Calculated properties

1. cubic polonium dioxide (Fm-3m, cubic): r²SCAN theoretical band gap 1.9 eV
2. Mg2ZnN2 (I4/mmm): r²SCAN theoretical band gap 0.7 eV
3. zircon-type scandium arsenate: DD-r2SCANH with spin-orbit coupling theoretical band gap 7.3 eV
4. BaAl(BO3)F2 (P-62c): HSE06 theoretical band gap 8.3 eV [measured: optical gap = 7.52 eV (UV absorption edge)]
5. PbBi2S4 (Pnma): r2SCAN+rVV10 theoretical band gap 1.2 eV
6. triclinic K<sub>2</sub>GeSe<sub>3</sub> (P-1, triclinic): DD-RSH-CAM with spin-orbit coupling theoretical band gap 3.6 eV
7. hexagonal Bi<sub>2</sub>Si<sub>3</sub>O<sub>9</sub> (P6<sub>3</sub>/m, hexagonal): HSE06 theoretical band gap 5.3 eV
8. orthorhombic LiRbO (Pnma, orthorhombic): HSE06 theoretical band gap 3.8 eV
9. tetragonal BeZn<sub>2</sub>MgO<sub>4</sub> (I-42m, tetragonal): HSE06 theoretical band gap 4.0 eV
10. chalcopyrite AIS: HSE06 theoretical band gap 1.5 eV [measured: band gap = 1.9 eV (chalcopyrite)]
11. orthorhombic Na<sub>2</sub>SiS<sub>3</sub> (Cmc2<sub>1</sub>, orthorhombic): HSE06 theoretical band gap 4.2 eV
12. NiAu3 (P4/mmm): r2SCAN+rVV10 theoretical band gap 0.0 eV
13. orthorhombic GaNiY<sub>2</sub>Si<sub>5</sub> (Amm2, orthorhombic): r²SCAN theoretical band gap 0.0 eV
14. tetragonal ordered Mg<sub>0.2</sub>Cd<sub>0.8</sub>Te (I-4, tetragonal): HSE06 theoretical band gap 1.9 eV
15. CuIn3P2S2 (Fmm2): HSE06 theoretical band gap 1.0 eV
16. tetragonal Al<sub>2</sub>CS (I-42d, tetragonal): r2SCAN+rVV10 theoretical band gap 2.0 eV
17. La3In5O12 (Ia-3d): r²SCAN theoretical band gap 2.7 eV
18. La3FeO6 (Cmc21): r2SCAN+U theoretical band gap 3.2 eV
19. Sc2SnTe4 (C2/m): r²SCAN theoretical band gap 0.9 eV
20. monoclinic Nd<sub>2</sub>O<sub>4</sub> (C2/m, monoclinic): r2SCAN+rVV10 (remark: 4f levels left out) theoretical band gap 4.0 eV
21. cubic AgLa<sub>4</sub>Te<sub>3</sub> (Pm-3m, cubic): HSE06 theoretical band gap 0.0 eV
22. orthorhombic MgLa<sub>2</sub>O<sub>4</sub> (Cmce, orthorhombic): HSE06 theoretical band gap 4.8 eV
23. orthorhombic NbNaCs<sub>2</sub>Se<sub>4</sub> (Fddd, orthorhombic): HSE06 theoretical band gap 2.8 eV
24. rhombohedral InCdAsS (R3m, rhombohedral): r2SCANh theoretical band gap 1.0 eV